| Crystal | Symmetry | Case | Method | Remark | V/N [A^3/atom] | expt. |
|---|---|---|---|---|---|---|
| orthorhombic CdHg4S3Te2 | Imm2 | - | mBEEF | - | 29.6 | - |
| monoclinic BeZnTe2 | Pm | - | DFT-r2SCAN | - | 25.5 | - |
| Ga4Al3P2As5 | Imm2 | - | PET-MAD-S 1.6 (machine-learned potential) | - | 22.1 | - |
| chalcopyrite AgAlS2 | - | P = 2 GPa | DFT-PBEsol | - | 20.2 | AgAlS2 (I-42d) at ambient pressure: volume 20.80 Å³/atom (diffraction) |
| tetragonal FeCuAl | P4/nmm | FM configuration | WC | - | 12.1 | - |
| ilmenite-type ZnSiO3 | R-3 | +1.2% uniaxial strain along [0001] | SOGGA | - | 9.1 | unstrained ZnSiO3 (C2/c): volume 11.05 Å³/atom (diffraction) |
| monoclinic Li2MnZrSe4 | P2/m | magnetic ordering: ferromagnetic | DFT-PBEsol | - | 19.5 | - |
| tetragonal Hf2RuPdP2 | I-42d | - | DFT-r2SCAN | - | 17.6 | - |
| tetragonal MnRh5Ag2 | I4/mmm | - | DFT-PBEsol | not the ground state | 14.1 | - |
| orthorhombic Ga4Sb4P5As3 | Pmm2 | - | DFT-PBEsol | - | 21.3 | - |
| tetragonal Ti4C5 | I4/m | - | PET-OMAD-S (machine-learned potential) | - | 10.8 | - |
| rhombohedral AgSmO2 | R-3m | - | DFT-PBEsol | - | 14.1 | - |
| orthorhombic BaSiO3 | P212121 | under biaxial strain of +1.2% in the (001) plane | rigid-ion Morse (force field) | - | 16.7 | - |
| monoclinic PbGeSi3 | C2/m | - | DFT-r2SCAN | - | 23.9 | - |
| tetragonal PbIn2Te4 | I422 | - | DFT-PBEsol | - | 33.0 | - |
| tetragonal CeIrAl4Ga2 | P4/mmm | - | DFT-r2SCAN | - | 18.3 | - |
| CBr4 | C2/c | at 8 GPa | rVV10 | - | 21.5 | - |
| VNi3Se4 | P-42m | - | DFT-HSE06 | - | 18.9 | - |
| Ho2Mn5C4 | Fmmm | - | DFT-PBE | - | 11.1 | - |
| orthorhombic Cr3Au5 | Cmmm | under biaxial strain of +3% in the (001) plane | DFT-PBEsol | not the ground state | 16.7 | - |
| trigonal TaNb2SiC4 | P3m1 | 20% unlike-species pairs, P3m1 ordering | DFT-r2SCAN | - | 13.2 | - |
| monoclinic Hf3PtS2Se6 | P2/m | uniaxially strained by +1% along [010] | r2SCAN+D3(BJ) | - | 23.7 | - |
| tetragonal VRu8 | I4/mmm | - | PET-OMat-S (machine-learned potential) | - | 13.8 | - |
| tetragonal Sr2TeSe2 | I4/mmm | P = 4 GPa | DFT-HSE06 | - | 28.2 | - |